{"formula": "hexagonal barium zincate", "sg": "P6_3/mmc, hexagonal", "xc": "hybrid DFT (HSE06)", "calculated E_gap [eV]": 3.89}
{"formula": "In(TeO3)F", "sg": "P21/c", "xc": "r2SCAN+rVV10", "calculated E_gap [eV]": 3.48}
{"formula": "orthorhombic MgMnSe2", "sg": "Pna2_1, orthorhombic", "xc": "hybrid DFT (HSE06)", "calculated E_gap [eV]": 3.53}
{"formula": "Ba2Cu3O4Cl2", "sg": "I4/mmm", "xc": "hybrid DFT (HSE06)", "calculated E_gap [eV]": 2.52}
{"formula": "orthorhombic Mg2HgF6", "sg": "Pbcn, orthorhombic", "xc": "hybrid DFT (HSE06)", "calculated E_gap [eV]": 4.69}
{"formula": "CaBrCl", "sg": "Pnma", "xc": "hybrid DFT (HSE06)", "calculated E_gap [eV]": 5.58}
{"formula": "tetragonal Hf3W5Si2H10", "sg": "P4mm, tetragonal", "xc": "hybrid DFT (HSE06)", "calculated E_gap [eV]": 0.00}
{"formula": "gurimite (barium orthovanadate)", "xc": "hybrid DFT (HSE06)", "calculated E_gap [eV]": 5.38, "expt.": "optical gap = 3.57 eV (powder, diffuse reflectance edge)"}
{"formula": "monoclinic SrCuCrF7", "sg": "C2/c, monoclinic", "xc": "DFT (r2SCAN)", "calculated E_gap [eV]": 1.33}
{"formula": "rhombohedral Ca2BiI", "sg": "R-3m, rhombohedral", "xc": "DFT (r2SCAN)", "calculated E_gap [eV]": 1.39}
{"formula": "orthorhombic Na2PdS2", "sg": "Cmc2_1, orthorhombic", "xc": "DD-r2SCANH with spin-orbit coupling", "calculated E_gap [eV]": 2.39}
{"formula": "β-TiCl3", "sg": "P63/mcm", "xc": "HSE06+D3", "calculated E_gap [eV]": 2.47}
{"formula": "tetragonal magnesium sulfate", "sg": "I-4, tetragonal", "case": "start: r²SCAN", "xc": "GW (G0W0 from r2SCAN)", "calculated E_gap [eV]": 9.84}
{"formula": "trigonal silver bromide", "sg": "P-3m1, trigonal", "case": "treated as non-magnetic", "xc": "hybrid DFT (HSE06)", "calculated E_gap [eV]": 1.34, "expt.": "AgBr (phase not stated): band gap = 2.68 eV (indirect, T up to about 10 K)"}
{"formula": "BaCuScTe3", "sg": "Cmcm", "xc": "hybrid DFT (HSE06)", "calculated E_gap [eV]": 0.90}
{"formula": "orthorhombic Ag5SbTe4", "sg": "Cmc2_1, orthorhombic", "xc": "hybrid DFT (HSE06)", "calculated E_gap [eV]": 0.64}
{"formula": "Cs3GeF7", "sg": "Pm-3m", "xc": "r2SCAN+rVV10", "calculated E_gap [eV]": 6.21}
{"formula": "KAuO2", "sg": "Cmcm", "xc": "hybrid DFT (HSE06)", "calculated E_gap [eV]": 2.99}
{"formula": "tetragonal SrCa4Se5", "sg": "I4/mmm, tetragonal", "xc": "vdW-DF-cx", "calculated E_gap [eV]": 2.00}
{"formula": "CaC2O5", "sg": "R-3c", "xc": "hybrid DFT (HSE06)", "calculated E_gap [eV]": 7.60}
{"formula": "orthorhombic Cu2TiTe3", "sg": "Imm2, orthorhombic", "xc": "DFT (r2SCAN)", "calculated E_gap [eV]": 0.32}
{"formula": "trigonal SrCaZn4N4", "sg": "P-3m1, trigonal", "xc": "DD-RSH-CAM with spin-orbit coupling", "calculated E_gap [eV]": 1.96}
{"formula": "monoclinic Mn2FeIrSi", "sg": "P2_1, monoclinic", "xc": "DFT (r2SCAN)", "calculated E_gap [eV]": 0.00}
{"formula": "BaCd2Sb2", "sg": "I4/mmm", "xc": "hybrid DFT (HSE06)", "calculated E_gap [eV]": 0.00}